First-principles data

At the GGA-PBE level, rock-salt ZrN (Fm-3m) shows a V/N of 12.3 Å³/atom. In experiments on it, the volume is 11.99 Å³/atom (diffraction). At the GGA-PBEsol level, RuRhCo6 (Pmm2, No. 25) shows a V/N of 11.2 Å³/atom. According to RPBE, rock-salt ZrC (Fm-3m) (+1.5% uniaxial strain along [001]) has a V/N of 13.3 Å³/atom. Experiment gives unstrained ZrC (Fm-3m) a volume of 12.98 Å³/atom (298 K, diffraction). According to r²SCAN, CuS (copper(II) sulfide) (P42/mmc, No. 131) (under uniaxial strain of -3% in the [110] direction) has a V/N of 17.8 Å³/atom. When unstrained CuS (P63/mmc) is measured, the volume is 17.01 Å³/atom (diffraction).